InCo₂Sb (P6̄m2) was studied in SevenNet-0 (machine-learned potential) (remark: doubtful: it relaxed to a cell whose proportions differ from the given one's by over 8%), where its ΔH_f equals 0.04 eV/atom. Within PBE+D3(BJ), Ga₂TeSe (P3̄m1) (-1.2% uniaxial deformation along [0001]) is found to have a computed band gap of 0.31 eV. When GaTe0.5Se0.5 (alloy, monoclinic, C2/m) is measured, the band gap is 1.8 eV (nanostructure, photoluminescence). Al₃PAs₂ (P3m1) was studied in GFN1-xTB (tight binding), where its bulk modulus B equals 69 GPa. Within MACE-MPA-0 (machine-learned potential), Fe4CoPdNi2 (P4/mmm) (remark: doubtful: it relaxed to a cell whose proportions differ from the given one's by over 8%) is found to have a ΔH_f of 0.06 eV/atom.